First-principles data

PBEsol run on Al₂AsSb [P3m1] (remark: doubtful: the gap is so narrow that the bands may be inverted) finished: average electron effective mass = 0.08 m_e
PET-OMat-S (machine-learned potential) run on CoAl7 [C2/m] finished: arithmetic mean of the Voigt and Reuss shear moduli = 32.02 GPa, VRH-averaged elastic modulus E = 86.39 GPa
r2SCAN run on TiSi₂O₆ [C222], nitrogen at the oxygen position (N_O) (next to 2 Si), 16.7% N finished: total spin moment m_s of the cell = 1 Bohr magnetons, maximum local spin moment = 0.569 Bohr magnetons
PBE run on theta-Al₂Cu [I4/mcm] finished: a-axis lattice constant = 6.057 Å, cell length c = 4.882 Å [experiment: a = 6.066, c = 4.874 Å (θ (tetragonal))]
PBE run on (010) titanium orthosilicate surface [Cmmm], 12.7 Å film finished: E_vac − E_CBM = 6.52 eV
r2SCAN run on rock-salt magnesium sulphide [Fm3̄m] finished: E_form = -1.68 eV/atom [experiment: formation enthalpy = -345.7 kJ/mol (niningerite, 298.15 K)]
BLYP run on (110) bcc elemental iron surface, 8.0 Å film finished: theoretical energy band gap = 0.00 eV [experiment: bulk Fe (Im-3m): band gap = 0 eV (a metal, no gap)]
PBE run on HfZr₂CN₂ [P3m1], neutral hafnium vacancy defect (Vac_Hf), 24-atom cell, from the pure elements (remark: doubtful: it includes the strain energy of another functional's geometry) finished: formation enthalpy = 5.11 eV
PBE run on (100) CoCrSi₂ surface [P2₁], 13.7 Å film finished: average distance from each atom to its closest neighbor = 2.292 Å, separation of the film's two opposite outermost atomic planes = 12.77 Å, shortest nearest-neighbor distance = 2.215 Å
r2SCAN+rVV10 run on Sn₃SSe₅ [Cm], two-dimensional crystal, 1 layer (remark: doubtful) finished: E_vac − E_CBM = 5.19 eV
PBEsol+D3(BJ) run on In₆Al₄As₈SbP [P1] (remark: doubtful: it includes the strain energy of another functional's geometry) finished: E_form = -0.19 eV/atom
PBE0@PBE run on (110) pyrite-type zinc diselenide surface [Pa3̄], 6.6 Å film finished: E_vac − E_CBM = 3.60 eV